When Zn2GeO4 (R-3) is measured, the volume is 13.41 Å³/atom (diffraction).
Task: estimate the rigid-ion Morse (force field) result for cubic spinel Zn2GeO4 (Fd-3m).
Answer: mean atomic volume 10.0 A^3/atom

Q: What does rVV10 give for rhombohedral SiSn (R3m)?
A: The mean atomic volume is 28.1 A^3/atom.

Q: What does DFT (r2SCAN) give for cubic perovskite BaMoO3 (Pm-3m) (at 6 GPa)?
A: The mean atomic volume is 12.8 A^3/atom.

Task: estimate the PBE+D3(BJ) result for trigonal TiSnS2Se2 (P3m1) (ε_biax = -2% in the (0001) plane).
Answer: mean atomic volume 21.4 A^3/atom

Task: estimate the rigid-ion Morse (force field) result for orthorhombic Ge3SiO8 (Cmmm) (ε_biax = +1.5% in the (001) plane).
Answer: mean atomic volume 9.3 A^3/atom

Q: What does DFT (r2SCAN) give for rhombohedral HgZnSTe (R3m) (at p = 4 GPa)?
A: The mean atomic volume is 25.4 A^3/atom.

Q: What does DFT (PBE) give for monoclinic In5GaAs6 (Cm)?
A: The mean atomic volume is 28.5 A^3/atom.

Task: estimate the PET-OMat-S (machine-learned potential) result for cubic Na3SbTe4 (Pm-3m).
Answer: mean atomic volume 31.4 A^3/atom